When La2SnSe4 [#12] is calculated with r²SCAN, the atomic volume is 32.8 Å³ per atom. When Ti2Ag [#139] is calculated with MS-B86bl, the atomic volume is 17.2 Å³ per atom. We ran HSE on ordered Mg0.6Zn0.2Cd0.2 [#44] (under 2 GPa) and found that its atomic volume is 20.5 Å³ per atom. When RbZnP [#194] is calculated with HSE, the atomic volume is 26.6 Å³ per atom. When ZrTiCl4F2 [I4/mmm] is calculated with SevenNet-l3i5 (machine-learned potential), the atomic volume is 25.6 Å³ per atom. When SnBi2Te4 [#166] is calculated with GFN1-xTB (tight binding), the atomic volume is 28.9 Å³ per atom. We ran GGA-PBEsol on TiPt [#11] and found that its atomic volume is 15.1 Å³ per atom. Experiment gives TiPt (Pm-3m) a volume of 16.26 Å³/atom (diffraction). We ran SevenNet-0+D3(BJ) (machine-learned potential) on In2AlP2As [#8] (under 1 GPa) and found that its atomic volume is 24.1 Å³ per atom. When ScZr2MgN [P4/mmm] (+0.8% biaxial strain in the (001) plane) is calculated with r²SCAN, the atomic volume is 18.5 Å³ per atom. We ran AM05 on rock-salt ZnO [Fm-3m] and found that its atomic volume is 9.7 Å³ per atom. Measurements on ZnO (P63mc) find a volume of 11.80 Å³/atom (diffraction). When InGaPSb [#25] is calculated with GGA-PBEsol, the atomic volume is 26.8 Å³ per atom. We ran GGA-PBEsol on Ca3Zn2Ga [#123] (-1% (100) biaxial strain) and found that its atomic volume is 23.3 Å³ per atom. We ran OFR2 on YCo2P2 [#139] and found that its atomic volume is 13.5 Å³ per atom. We ran HSE on Cu6AlGe [#187] and found that its atomic volume is 12.6 Å³ per atom. We ran GGA-PBEsol on VAl2W3 [P4/mmm] and found that its atomic volume is 14.7 Å³ per atom. When HfTiMoCu [#216] is calculated with GGA-PBEsol, the atomic volume is 15.8 Å³ per atom.